First-principles data

With PET-MAD-S 1.6 (machine-learned potential), we obtain for orthorhombic GaYTe$_{2}$H$_{2}$ in Pmm2 (remark: without LO-TO splitting) a highest-frequency Γ mode without LO–TO splitting of 1572 cm^-1.
With GFN1-xTB (tight binding), we obtain for orthorhombic SnSi$_{2}$Ge$_{3}$ in Imm2 (+2.4% biaxial strain in the (001) plane) (remark: without LO-TO splitting) a highest-frequency Γ mode without LO–TO splitting of 337 cm^-1.
With MACE-MPA-0 (machine-learned potential), we obtain for monoclinic NbTaC$_{2}$ in Cm (remark: without LO-TO splitting) a highest-frequency Γ mode without LO–TO splitting of 511 cm^-1.
With PET-OMAD-S (machine-learned potential), we obtain for hexagonal MoZrN$_{2}$ in P-6m2 (+1% biaxial strain in the (0001) plane) (remark: without LO-TO splitting) a highest-frequency Γ mode without LO–TO splitting of 581 cm^-1.
With PET-MAD-S 1.6 (machine-learned potential), we obtain for trigonal Zn$_{2}$MgO$_{3}$ in P3m1 (+1.5% biaxial strain in the (0001) plane) (remark: without LO-TO splitting) a highest-frequency Γ mode without LO–TO splitting of 590 cm^-1.
Calculations on 2H delafossite AlAgO$_{2}$ with PBEsol (remark: without LO-TO splitting) yield a highest-frequency Γ mode without LO–TO splitting of 782 cm^-1. In experiments on AlAgO2 (3-layer polytype, R-3m), the highest zone-centre phonon is 711 cm⁻¹ (powder, Raman).
With optB88-vdW, we obtain for tetragonal YNaAsBr in P4/mmm (-3% biaxial strain in the (001) plane, other dimensions held) (remark: without LO-TO splitting) a highest-frequency Γ mode without LO–TO splitting of 222 cm^-1.
With SevenNet-0 (machine-learned potential), we obtain for cubic ZrSiO$_{4}$ in F-43m (-0.5% biaxial strain in the (110) plane) (remark: without LO-TO splitting) a highest-frequency Γ mode without LO–TO splitting of 1048 cm^-1. In experiments on unstrained ZrSiO4 (zircon, tetragonal, I41/amd), the highest zone-centre phonon is 1008 cm⁻¹ (Raman spectroscopy).
With r2SCAN, we obtain for antifluorite Li$_{2}$Te (remark: without LO-TO splitting) a highest-frequency Γ mode without LO–TO splitting of 302 cm^-1.
With EAM (force field), we obtain for hcp Au (+0.5% biaxial strain in the (11-20) plane) (remark: without LO-TO splitting) a highest-frequency Γ mode without LO–TO splitting of 125 cm^-1.
Calculations on anti-Ruddlesden–Popper Ca$_{4}$As$_{2}$O in I4/mmm (+2% uniaxial strain along [001]) with PBEsol (remark: without LO-TO splitting) yield a highest-frequency Γ mode without LO–TO splitting of 436 cm^-1.
Calculations on CdO in F-43m with PET-MAD-S 1.6 (machine-learned potential) (remark: without LO-TO splitting) yield a highest-frequency Γ mode without LO–TO splitting of 343 cm^-1. Experimentally, CdO (rocksalt, Fm-3m) has a highest zone-centre phonon of 262 cm⁻¹ (infrared measurements).